Calculated properties

## NbRu$_2$Ti (P4/mmm), (110) surface, film thickness 4.3 Å
DFT (PBE) results
work function φ: 3.97 eV

## rhombohedral Bi, (11$\bar{2}$0) surface, film thickness 9.2 Å
r2SCAN meta-GGA results
work function φ: 4.14 eV
observed: Bi (R-3m): work function 4.25 eV (photoelectric)

## Mo (Im-3m), (110) surface, 15.7 Å film
DFT (PBE) results
work function φ: 4.52 eV
observed: work function 4.95 eV ((110) face)

## Al$_2$AuCu (P2$_1$/m), (100) surface, film thickness 6.2 Å
DFT (PBEsol) results
work function φ: 4.41 eV